Computed values

compound	space group	case	functional	remark	result	lab value
CaFe3O4	Pm-3m	-	AM05	-	density of states within about 0.4 eV of the Fermi energy 0.735 states/eV per atom; spin polarization around the Fermi energy -97.41 %; largest atomic spin magnetic moment 3.454 μ_B	-
1T-chromium ditelluride	-	2D sheet, 1 layer	HSE06 hybrid DFT	-	net spin moment 0.98 Bohr magnetons per atom	-
(100) tetragonal gallium monoarsenide surface	P4_2/mnm	6.9 Å film	r2SCAN+D3(BJ)	-	surface formation energy 0.59 J/m2	GaAs (F-43m): surface energy = 0.76 J/m² ((110) face, fracture surface energy)
Bi3Se4	R-3m	sheet, 1 layer	r2SCAN+rVV10	doubtful	electron work function 4.64 eV	-
(110) cubic La-Ni-Bi compound LaNiBi surface	F-43m	7.0 Å film	HSEsol	-	electron affinity (EA) 3.39 eV	-
tetragonal ordered Ag2Te0.5Se2.5	I4/m	-	PET-OMat-S (machine-learned potential)	-	GH 19.81 GPa; E_VRH 53.46 GPa; C11 82.72 GPa; C12 41.89 GPa; C13 41.76 GPa; C33 125.3 GPa	-
orthorhombic ordered CuGa0.5Al0.5O2	Pmma	-	HSE06 hybrid DFT	-	calculated largest gap near EF 2.996 eV; calculated E_gap (HOMO-LUMO) 2.996 eV	CuGa0.5Al0.5O2 (alloy, R-3m): band gap = 2.84 eV (optical absorption)
(001) orthorhombic Mo-Pt compound MoPt2 surface	Immm	8.3 Å film	r2SCAN meta-GGA	-	density of states within about 0.2 eV of the Fermi energy 0.875 states/eV per atom	-
tetragonal Mg-Pt-Zn-In compound Mg2Pt2ZnIn	P-4m2	-	HISS	-	volume 19.9 A^3/atom	-
hexagonal lanthanum gold silicide (LaAuSi)	P-6m2	(11-20) surface plane, 8.6 Å film	r2SCAN meta-GGA	-	electron work function 3.52 eV	-
IrSn4	P4/nbm	-	PET-MAD-S 1.6 (machine-learned potential)	-	bulk elastic modulus 66 GPa	-
Mg2TiO4	P4122	Zr substituting for Ti, 1 in 4	AM05	doubtful: it includes the strain energy of another functional's geometry	substitution energy -0.39 eV	-
tetragonal scandium manganese ruthenium silicide (ScMnRuSi2)	I-4m2	-	DFT (PBEsol)	without LO-TO splitting	maximum zone-center phonon frequency (no LO-TO splitting) 477 cm⁻¹	-
rhombohedral Sc-Rh-Zn compound Sc3Rh4Zn	R-3m	Hf atom occupying a Sc lattice site (Hf_Sc) (14-fold site), 1 in 12	DFT-LDA	doubtful: it includes the strain energy of another functional's geometry	substitution energy -0.16 eV	-
rhombohedral vanadium cobalt silicide (VCoSi)	R-3m	-	CAM-B3LYP	-	calculated largest gap near EF 2.855 eV; calculated E_gap (HOMO-LUMO) 2.855 eV	-
monoclinic scandium aluminum germanide (Sc2Al3Ge2)	C2/m	-	MACE-MPA-0 (machine-learned potential)	-	E_form -0.47 eV/atom	-
(110) half-Heusler BiNiSc surface	F-43m	10.9 Å film	DFT (PBEsol)	-	surface formation energy 1.36 J/m2	-
monoclinic ordered Cd0.8Zn0.2S0.6Se0.4	Cm	neutral Se vacancy (V_Se) (next to 4 Cd), 30-atom cell, from the pure elements	r2SCAN+SOC	doubtful: it includes the strain energy of another functional's geometry	formation energy 2.83 eV	-
trigonal CrS4Se2W2	P3m1	neutral S vacancy (V_S) (site 3 of 4), 36-atom cell, from the pure elements	r2SCAN meta-GGA	doubtful: it includes the strain energy of another functional's geometry	formation energy 3.51 eV	-
alpha-B	R-3m	Fe substituting for B (6-fold site), 1 in 48	SCAN+rVV10	-	calculated largest gap near EF 0.518 eV; calculated E_gap (HOMO-LUMO) 0.518 eV	undoped B (β-rhombohedral, R-3m): band gap = 1.56 eV (intrinsic, approximate)
(311) CaF2-type nickel disilicide surface	-	19.5 Å film	HSE06 hybrid DFT	-	density of states within about 0.2 eV of the Fermi energy 0.184 states/eV per atom	-
Ti4Ru	R-3m	(10-10) surface, 5.1 Å film	HSE06 hybrid DFT	doubtful: it includes the strain energy of another functional's geometry	surface formation energy 2.55 J/m2	-
(11-20) rhombohedral Mg-Sc-Au-In compound MgSc2Au4In surface	R-3m	11.7 Å film	HSE06 hybrid DFT	-	density of states within about 0.2 eV of the Fermi energy 0.412 states/eV per atom	-
tetragonal calcium magnesium zinc nitride (CaMg2ZnN)	P4/mmm	-	PET-MAD-S 1.6 (machine-learned potential)	-	Debye characteristic temperature from elastic data 488.0 K	-